At the MACE-MPA-0 (machine-learned potential) level, rhombohedral Mg3Zn4O7 (space group R3m) (R3m ordered phase, 29% dissimilar pairs) (remark: without LO-TO splitting) shows a highest optical phonon frequency at Γ of 573 cm⁻¹.
In the lab, unstrained H2NiO2 (P-3m1) shows a highest zone-centre phonon of 3634 cm⁻¹ (powder, FTIR spectroscopy). At the vdW-DF-C09 level, beta-H2NiO2 ((0001)-plane biaxial strain: +1.5%) (remark: without LO-TO splitting) shows a highest optical phonon frequency at Γ of 3454 cm⁻¹.
Experimentally, GaAs (F-43m) has a volume of 22.59 Å³/atom (diffraction). According to DFT-LDA, zinc-blende gallium monoarsenide (space group F-43m) has an atomic volume of 22 Å^3/atom.
At the PET-MAD-S 1.6 (machine-learned potential) level, trigonal Ti3W3Al2C4 (space group P-3m1) ((10-10)-plane biaxial strain: -2.25%) shows an atomic volume of 12 Å^3/atom.
According to rev-vdW-DF2, orthorhombic Ge2SbS2I3 (space group Cmcm) (under 1 GPa) has a calculated band gap of 0.7 eV.
According to PBE+D3(BJ), trigonal ordered GaTe0.25Se0.25S0.5 (space group P3m1) has a calculated band gap of 0.4 eV.
At the PET-OMAD-S (machine-learned potential) level, Nb2AsP (space group Cm) shows a ΔH_f of -0.9 eV/atom.
Experiment gives InSb (cubic, F-43m) a density of 5.78 g/cm³. At the DFT (PBEsol) level, rock-salt InSb (space group Fm-3m) shows a density of 7.140 g cm⁻³, an avg. NN distance r_NN of 3.019 Å, a lattice constant a of 6.038 Å and an average of the 6 shortest interatomic distances from the Sb site of 3.019 Å.
Experiment gives SnO2 (P42/mnm) a band gap of 3.5 eV (n-type electrode). At the HSE06@PBE level, tetragonal rutile tin(IV) oxide shows a calculated band gap of 2.3 eV.
At the revPBE level, tetragonal Sr2CaTi2O7 (space group I4mm) ((100)-plane biaxial strain: +2.25%) shows a hole effective mass m_h* harmonically averaged over directions of 1.504 m_e.
According to DFT (PBEsol), rhombohedral Ca2AlNbS6 (space group R3) (remark: doubtful) has a m_e* of 0.98 m_e.
At the rigid-ion Morse (force field) level, rock-salt zinc monoxide ((001)-plane biaxial strain: +0.5%) shows a lowest optical phonon frequency at Γ (imaginary shown as negative) of 311.9 cm⁻¹.
According to PBE+D3(BJ), monoclinic VPtSe4 (space group P2/m) has a ΔH_f of -0.4 eV/atom.
According to revTPSS, skutterudite iridium triantimonide has a calculated minimum direct band gap of 0.232 eV.
Experiment gives ZnTe (F-43m) a volume of 28.22 Å³/atom (diffraction). According to PBEsol+D3(BJ)+SOC, sphalerite zinc telluride has an atomic volume of 27 Å^3/atom.
According to DFT (PBEsol), tetragonal CaCdF4 (space group P4/mmm) has a calculated minimum direct band gap of 4.284 eV.
At the DFT (PBEsol) level, hexagonal MoSeTe (space group P-6m2) shows a m_e* of 0.71 m_e.
According to DFT (PBEsol), rhombohedral ZnHfO3 (space group R3c) has a m_e* of 0.37 m_e.
At the PW91+U level, a nanosheet of NiCl2 (nickel dichloride) shows a largest single-site spin moment (m_max) of 1.716 μB.
At the rev-vdW-DF2 level, rhombohedral AgPNCl (space group R3m) shows a density of 5.125 g cm⁻³, an avg. NN distance r_NN of 2.292 Å, a lattice constant a of 2.960 Å, a unit-cell edge length c of 24.12 Å and an average of the 3 shortest interatomic distances from the P site of 1.922 Å.
According to MACE-MPA-0 (machine-learned potential), rhombohedral ordered Cd0.5Zn0.5O (space group R-3m) has an atomic volume of 12 Å^3/atom.
According to RPBE, cubic NiV2 (space group Fm-3m) (remark: without LO-TO splitting) has a highest optical phonon frequency at Γ of 198 cm⁻¹.
At the DFT (PBE) level, tetragonal Pb3HgS2Te2 (space group P4/mmm) shows an atomic volume of 31 Å^3/atom.
According to r2SCAN+D3(BJ), trigonal HfPtS2Se2 (space group P3m1) has a lattice constant a of 3.647 Å, a unit-cell edge length c of 23.23 Å, a density of 7.393 g cm⁻³, an avg. NN distance r_NN of 2.507 Å, a shortest S–neighbor distance in the first coordination shell of 2.423 Å and a distance from S to its farthest first-shell neighbor of 2.533 Å.
At the DFT (PBEsol) level, tetragonal PbWS4 (space group I41/a) shows a lowest optical phonon frequency at Γ (imaginary shown as negative) of 35.31 cm⁻¹.
According to DFT (PBEsol), cubic VCo3N (space group Pm-3m) ((001)-plane biaxial strain: +0.5%) has a density of states within about 0.2 eV of the Fermi energy of 1.145 states/eV per atom, a spin polarization near E_F of 36.30 % and a largest single-site spin moment (m_max) of 1.283 μB.
According to DFT (PBEsol), trigonal Ag5LiF6 (space group P-3m1) (fixed Na5LiF6 cell) has a calculated band gap of 0.0 eV.
According to DFT-LDA, SnGe3O8 (space group C2/m) (-0.5% uniaxial strain along [001]) has an atomic volume of 10 Å^3/atom.
At the DFT (PBEsol) level, orthorhombic Ti5NiBSi2 (space group Amm2) ((001)-plane biaxial strain: +1%) shows a distance from B to its farthest first-shell neighbor of 2.491 Å and a (001) out-of-plane strain of -0.806 %.
At the DFT (PBEsol) level, monoclinic Na2CoPbO4 (space group C2/m) shows an atomic volume of 12 Å^3/atom.
Measurements on unstrained SrO2 (I4/mmm) find a highest zone-centre phonon of 865 cm⁻¹ (powder, Raman). According to r2SCAN meta-GGA, tetragonal SrO2 (strontium dioxide) (space group I4/mmm) (fixed SrN2 cell) (remark: without LO-TO splitting) has a highest optical phonon frequency at Γ of 988 cm⁻¹.
According to DFT-LDA, In3P2As (space group P63mc) has a v_L (polycrystal) of 4.579 km s⁻¹, a polycrystalline transverse sound velocity of 2.460 km s⁻¹ and an elastic Debye temperature θ_D of 277.3 K.